compound, symmetry, theory, result, experimental value
SrZrO3, Pnma, DFT (r2SCAN), hydrostatic pressure coefficient of the energy gap 17.7 meV/GPa; computed derivative of the band gap with respect to ln V -2.83 eV; computed slope of the minimum direct gap vs. ln(V/V0) -3.22 eV; inverse volume compressibility 160 GPa, "bulk modulus 157 GPa (powder, quoted from McKnight et al. and Knight and Bull)"
Y5AlBi2, Pbam, r²SCAN+rVV10, saturation magnetisation μ_0M_s 0.12 T; spin polarization at EF -13 %, -
Au8Ga2Sn, C2/m, DFT (r2SCAN), formation energy per atom -0.07 eV per atom, -
HfZnGa, C2/m, DFT (r2SCAN), hafnium 5d density of states at the Fermi energy per eV per hafnium atom 0.68; zinc 3d density of states at the Fermi energy per eV per zinc atom 0.016; gallium 4s density of states at the Fermi energy per eV per gallium atom 0.015; gallium 4p density of states at the Fermi energy per eV per gallium atom 0.14, -